Simulation summary

Hg$_5$SeTe$_4$ in #160 / PET-OMAD-S (machine-learned potential) / Voigt–Reuss–Hill shear modulus 11.38 GPa / VRH Young's modulus 31.33 GPa / elastic stiffness coefficient c$_{11}$ 62.37 GPa / elastic stiffness coefficient c$_{12}$ 34.43 GPa / elastic stiffness coefficient c$_{13}$ 29.51 GPa / elastic stiffness coefficient c$_{33}$ 67.49 GPa
HfO$_4$Ti in #119 / DFT (PBEsol) / formation energy per atom -3.28 eV/atom [experiment: HfO4Ti (orthorhombic alpha-PbO2 type, disordered, Pbcn): formation enthalpy -2034 kJ/mol (powder, 298 K, oxide-melt solution calorimetry with tabulated oxide enthalpies)]